Calculated properties

Calculations on Ru2PbBaO6 (Imm2, orthorhombic) with DFT (r2SCAN) yield a density of states within about 0.2 eV of the Fermi energy of 0.284 states/eV per atom, a spin polarization near E_F of -84.59 % and a maximum spin magnetic moment on a single atom of 1.419 μB.
With PBE+D3(BJ), we obtain for WTaSSe3 (P3m1, trigonal) ((0001)-plane biaxial strain: +2.25%, cell clamped out of plane) an average nearest-neighbor distance of 2.540 angstrom, a shortest W nearest-neighbour distance of 2.453 angstrom and a first-shell W bond distance (max.) of 2.567 angstrom.
With DFT-PBEsol, we obtain for Ti2CaBaO6 (P4/mmm, tetragonal) ((001)-plane biaxial strain: +1.5%, cell clamped out of plane) (remark: without LO-TO splitting) a highest Γ-point phonon frequency of 760 cm^-1.
With optB88-vdW, we obtain for TiMoCo4 (F-43m) (+1.5% uniaxial strain along [111], other dimensions held) a density of states within about 0.2 eV of the Fermi energy of 1.784 states/eV per atom.
Calculations on YGe3 (Cmcm, orthorhombic) (ε_biax = -1% in the (001) plane) with PET-MAD-S 1.6 (machine-learned potential) yield a V/N of 20 Å3/atom.
Calculations on Ni2LuSi2 (I4/mmm, tetragonal) (ε_biax = -3% in the (001) plane) with optB88-vdW (remark: without LO-TO splitting) yield a highest Γ-point phonon frequency of 426 cm^-1.
Calculations on NbTiO4 (Cmmm, orthorhombic) (under uniaxial strain of -2.25% in the [100] direction, other dimensions fixed) with DFT (r2SCAN) yield a density of states within about 0.2 eV of the Fermi energy of 0.541 states/eV per atom, a total energy per atom referenced to zero strain of 9.648 meV per atom and a σ_uniaxial (tensile > 0) of -12.81 GPa.
Calculations on MnP-type nickel monosilicide (ε_biax = -1.6% in the (010) plane) with DFT (LDA) yield a V/N of 11 Å3/atom. When unstrained NiSi (Pnma) is measured, the volume is 12.10 Å³/atom (diffraction).
With PET-OMat-S (machine-learned potential), we obtain for Ti2CN (Cmmm, orthorhombic) a configurational energy (Cm ordering taken as zero) of 1.570 meV per atom.
Calculations on Al2CuAu (P-3m1, trigonal) with DFT-PBEsol yield a minimum optical phonon frequency ω_min at the Γ point (imaginary modes negative) of 102.5 cm^-1.
Calculations on Sc3InN4 (Pm-3m) with DFT (LDA) yield a calculated band gap of 0.3 eV.
Calculations on NiCoRu (C2/m, monoclinic) (under uniaxial strain of +3% in the [010] direction) with DFT-PBEsol yield a V/N of 12 Å3/atom.
With DFT (r2SCAN), we obtain for ordered In0.5Ga0.5Sb (P3m1, trigonal) a V/N of 32 Å3/atom.
Calculations on AlB2-type YB2 (P6/mmm) (+0.75% uniaxial strain along [1-100]) with DFT-PBEsol yield an average strain perpendicular to the loading direction of -0.109 %.
With DFT-PBE, we obtain for ordered W0.75Mo0.25O3 (Pmm2, orthorhombic) ((001)-plane biaxial strain: -2.4%, cell clamped out of plane) (remark: doubtful) a direction-averaged hole mass m_h (harmonic mean) of 1.606 m_e.
With DFT-PBE, we obtain for SnCd2Se2Te (P3m1, trigonal) (pressure: 6 GPa) a density of states within about 0.2 eV of the Fermi energy of 0.142 states/eV per atom.
With PET-OMat-S (machine-learned potential), we obtain for AlScGaN3 (I4mm, tetragonal) an elastic stiffness constant C44 of 179.4 GPa.
With DFT-PBEsol, we obtain for fcc iridium a density of states within about 0.2 eV of the Fermi energy of 0.895 states/eV per atom, an average electron speed at the Fermi level of 8.039 10⁵ m/s, a polycrystalline shear modulus in the Voigt-Reuss-Hill approximation of 241.0 GPa, a VRH Young's modulus of 599.9 GPa, an elastic stiffness constant C11 of 649.2 GPa and an elastic stiffness constant C12 of 262.4 GPa. As measured, it has a shear modulus of 209.9 GPa, a Young's modulus of 517 GPa (polycrystal, annealed), a C11 of 599.47 GPa (single crystal, 298 K) and a C12 of 242 GPa (single crystal, 300 K).
Calculations on Hf3ZrO8 (P-42m) (+1% uniaxial strain along [001]) with DFT-PBE yield a V/N of 11 Å3/atom.
With GFN1-xTB (tight binding), we obtain for hcp Ru (P63/mmc) (+1% biaxial strain in the (0001) plane) a total energy per atom referenced to zero strain of 4.129 meV per atom and a mean in-plane stress σ_∥ (positive = tensile) of 4.395 GPa.
With MACE-MPA-0 (machine-learned potential), we obtain for InGa3As3Bi (Amm2, orthorhombic) a ΔE_f of -0.2 eV/atom.
With DFT-PBEsol, we obtain for MoPt2-type Pt2V a V/N of 14 Å3/atom. As measured, it has a volume of 14.39 Å³/atom (diffraction).
Calculations on sodium nitrite (NaNO2) (Imm2, orthorhombic) (under uniaxial strain of -0.8% in the [001] direction) with WC yield a calculated band gap of 2.4 eV. As measured, unstrained NaNO2 (Imm2) has an optical gap of 3.14 eV (293.15 K, optical absorption edge).
Calculations on AlSc3O6 (R3, rhombohedral) with DFT-PBE yield a V/N of 11 Å3/atom.